- Pb5GeO8 [P-1, triclinic], -2% isotropic strain within the (001) plane: rev-vdW-DF2 calculated E_g^dir 2.313 eV
- CH3N3O2S [P-1]: LDA calculated E_g^dir 4.168 eV
- C32H34N2O2S2 [P-1, triclinic]: r2SCANh calculated E_g^dir 1.516 eV
- ScSbSe3, sheet, +0.8% biaxial strain in its plane: HSE calculated E_g^dir 1.841 eV
- C18H10Cl2O2S2 [P-1, triclinic], at 4.5 gigapascals: DD-r2SCANH calculated E_g^dir 2.432 eV; vs measured: C18H10Cl2O2S2 (P-1) at ambient pressure: optical gap 2.08 eV (295 K, optical spectroscopy)
- VCu2NaTe4 [P-42m, tetragonal]: PBE0 calculated E_g^dir 2.158 eV
- C6H8O2 [C2/c, monoclinic], at 2 gigapascals: B3LYP calculated E_g^dir 3.888 eV
- LiBSe2 [I-42d, tetragonal], -1.5% strain applied along the [001] axis: HSE calculated E_g^dir 2.774 eV, hole effective mass (harmonic mean over directions) 0.371 m_e, median optical transition energy E_med 7.154 eV, energy difference ΔE with respect to the unstrained lattice 0.490 meV per atom, axial stress under uniaxial loading (tensile positive) -0.560 GPa
- KSbF6 [Fm-3m, cubic], +0.5% strain applied along the [001] axis: HSE06@PBE calculated E_g^dir 7.826 eV
- F [Cmce, orthorhombic], at 4 gigapascals: LDA calculated E_g^dir 2.831 eV
- C12H12N2Te2 [P-1, triclinic], at 1 gigapascals: r²SCAN calculated E_g^dir 1.467 eV
- Cu3AgCd2Si2Se4Te4 [C2]: HSE12s calculated E_g^dir 1.140 eV
- Ca4H6BrCl [C2/m, monoclinic], +3% strain applied along the [010] axis: AM05 calculated E_g^dir 1.740 eV
- tetragonal tungsten bronze K0.6Li0.4NbO3 [P4/mbm, tetragonal], +1.5% isotropic strain within the (110) plane: HISS calculated E_g^dir 4.225 eV; vs measured: unstrained K0.6Li0.4NbO3 (P4bm): band gap 3.2 eV (298 K)
- α-Ga2O3 [R-3c]: B3PW91 calculated E_g^dir 5.079 eV; vs measured: smallest direct gap 5.32 eV (corundum)
- Zn4HgCdS6 [P3m1, trigonal]: HSE calculated E_g^dir 1.784 eV, hole effective mass (harmonic mean over directions) 0.599 m_e
- ZrCaSiGeO7 [P1, triclinic], -0.8% isotropic strain within the (001) plane: SG4 calculated E_g^dir 4.629 eV
- LuLiH4 [I4_1/a, tetragonal]: HSE calculated E_g^dir 3.996 eV, hole effective mass (harmonic mean over directions) 0.807 m_e, median optical transition energy E_med 7.779 eV
- CsH3Zn2S2O10 [C2/m, monoclinic]: HSE calculated E_g^dir 6.040 eV
- Ca4SbS2Cl [I4/mmm, tetragonal]: TASK calculated E_g^dir 2.374 eV
- wurtzite MgTe [P63mc], -4.5% uniaxial strain along [11-20]: LDA calculated E_g^dir 1.960 eV; vs measured: unstrained MgTe (β, wurtzite, P63mc): band gap 3.49 eV (direct)
- AuZnRbTe2 [Cmme, orthorhombic], (010) in-plane biaxial strain of +2.4%, no out-of-plane cell relaxation: HSE calculated E_g^dir 2.553 eV, energy difference ΔE with respect to the unstrained lattice 4.154 meV per atom, average of the two in-plane principal stresses (tension taken as positive) 0.821 GPa
- SrCaMo2O8 [I-4]: r2SCAN50 calculated E_g^dir 8.300 eV, median optical transition energy E_med 12.82 eV
- SnPbSSe [Pmm2, orthorhombic]: r²SCAN calculated E_g^dir 0.920 eV
- Mg3S2Te [P-3m1]: evGW0@r2SCAN calculated E_g^dir 2.404 eV
- C12H14N2O2S4 [P2_1/c, monoclinic]: DSH+SOC calculated E_g^dir 3.472 eV
- C2F6S [P2_1/m, monoclinic]: evGW0@r2SCAN calculated E_g^dir 9.449 eV
- ScGe2BiTe5 [P3m1], -3% biaxial strain in the (0001) plane: r2SCAN+rVV10 calculated E_g^dir 0.666 eV
- NbScO4 [Cmmm, orthorhombic], +0.8% strain applied along the [100] axis: HSE calculated E_g^dir 3.721 eV, hole effective mass (harmonic mean over directions) 1.968 m_e; vs measured: unstrained NbScO4 (monoclinic wolframite-type, P2/c): band gap 4.8 eV (powder, UV-vis diffuse reflectance)
- TlK2PO4 [Imm2, orthorhombic], +1.5% isotropic strain within the (001) plane: r²SCAN calculated E_g^dir 4.259 eV
- ZnHg3Cd2S6 [Cm, monoclinic], at 4 gigapascals: HSE calculated E_g^dir 1.385 eV
- Sc2LuLa3O9 [P3m1, trigonal]: B3PW91 calculated E_g^dir 4.767 eV